compound; symmetry; case; theory; result; experimental value
BiLuO6Sr2; C2/m; +0.8% biaxial strain parallel to (010); DFT-r2SCAN; calculated smallest direct gap 2.531 eV; -
Al2InLaO6; R32; -; GW (G0W0 from PBE); calculated smallest direct gap 3.450 eV; -
C4H5N3O2; P1; under an applied pressure of 4.5 GPa; SCAN+rVV10; calculated smallest direct gap 2.148 eV; -
Cs2KGaF6; Fm-3m; -; LAK; calculated smallest direct gap 7.102 eV; -
Cr2HgO4; I4_1/amd; -3% biaxial strain parallel to (100); evGW0@r2SCAN; calculated smallest direct gap 2.199 eV; -
chalcopyrite As2CdSi; I-42d; under an applied pressure of 1 GPa; DFT-r2SCAN; calculated smallest direct gap 1.182 eV; As2CdSi (I-42d) at ambient pressure: band gap 1.6 eV
AgBiTe; C2/c; -; HSE12; calculated smallest direct gap 0.868 eV; -
C5H8Te3; C2/c; -; r2SCAN+D3(BJ); calculated smallest direct gap 1.080 eV; -
CuLa3Se7Ti; P6_3; -; DFT-r2SCAN; calculated smallest direct gap 1.642 eV; -
beta-GaS; -; uniaxial ε_[11-20] = +1.5%, ε⊥ = 0; r2SCAN0; calculated smallest direct gap 3.577 eV; unstrained GaS (P63/mmc): smallest direct gap 2.92 eV (modulated reflectance at room temperature)
BeCuGaSe3; Cc; +1% biaxial strain parallel to (001); GLLB-SC; calculated smallest direct gap 1.983 eV; -
tetragonal CHN; -; under an applied pressure of 0.5 GPa; vdW-DF-cx; calculated smallest direct gap 6.366 eV; -
CuInTe2; I-42d; (001) biaxial strain, ε∥ = +2%, ε⊥ = 0; r2SCAN0; calculated smallest direct gap 1.709 eV; unstrained CuInTe2 (I-42d): band gap 0.95 eV
C10H7F2N3O; P-1; -; HSE06+D3; calculated smallest direct gap 4.478 eV; -
Bi2GeSb2Te7; P-3m1; -; LDA (VWN); calculated smallest direct gap 0.352 eV; -
Se2Sr2Te; I4/mmm; under an applied pressure of 1 GPa; vdW-DF-cx; calculated smallest direct gap 1.406 eV; -
N2TiZn; I-42d; -; DFT-HSE06; "calculated smallest direct gap 3.716 eV; hole mass (harmonic mean over directions) 0.921 m_e"; -
AlBN2; P3m1; +1.5% biaxial strain parallel to (0001); DFT (LDA); calculated smallest direct gap 5.261 eV; -
iodide of Millon's base (Hg2IN); -; -; DSH+SOC; calculated smallest direct gap 2.027 eV; -
K2NiF4-type Ba2O4Sn; -; -1% [110] uniaxial strain; DFT-PBEsol; calculated smallest direct gap 3.131 eV; -
S7Y2Zr2; C2/m; -; DFT-PBEsol; calculated smallest direct gap 1.431 eV; -
Cd2Pb3S5; I4/mmm; +1.5% biaxial strain parallel to (100); HISS+SOC; "calculated smallest direct gap 0.885 eV; hole mass (harmonic mean over directions) 0.214 m_e"; -
AuCsSe2; P4/mbm; under an applied pressure of 2 GPa; HSE12; calculated smallest direct gap 2.410 eV; -
C14H16Ag2N6O8; P-1; -; HSE06+D3(BJ); calculated smallest direct gap 4.319 eV; -
BGa4P5; R3m; -; DFT (LDA); calculated smallest direct gap 0.729 eV; -
chalcopyrite As2MgSi; -; -1.5% biaxial strain parallel to (100); DFT-HSE06; "calculated smallest direct gap 1.743 eV; median energy of the optical transitions 5.123 eV; energy relative to the unstrained cell 3.405 meV/atom; mean in-plane stress, positive in tension -1.556 GPa"; unstrained As2MgSi (I-42d): band gap 1.83 eV
C2H6Mg; P2_1/c; -; HSE06+D3(BJ); "calculated smallest direct gap 3.577 eV; hole mass (harmonic mean over directions) 3.175 m_e"; -
CsY2TlS4; P-6m2; -; DFT-PBEsol; calculated smallest direct gap 2.434 eV; -
CO2-III; Cmce; at 0.5 GPa; HSE06+D3; "calculated smallest direct gap 8.863 eV; hole mass (harmonic mean over directions) 2.775 m_e"; -
HfMgO3; R-3; -; DFT-HSE06; calculated smallest direct gap 6.812 eV; -
S3Sn4Te; Amm2; +1.6% biaxial strain parallel to (100); DFT-HSE06; calculated smallest direct gap 0.202 eV; -
In4Al3Sb7; R3m; R3m order with 29% unlike pairs; DFT-PBEsol; calculated smallest direct gap 0.198 eV; -